- Al2NP [No. 187]: PBE+D3(BJ) volumetric mass density 2.134 g cm⁻³, mean distance to the closest neighbouring atom 2.081 Å, a-axis length 3.604 Å, lattice parameter c 6.843 Å, mean Al-site bond distance (CN = 3) 2.081 Å
- orthorhombic TiNiSi [Pnma], -1.5% biaxial strain in the (001) plane: CHGNet 0.3.0 (machine-learned potential) atomic volume 13 Å³ per atom; vs experiment: unstrained TiNiSi (Pnma): volume = 13.19 Å³/atom (diffraction)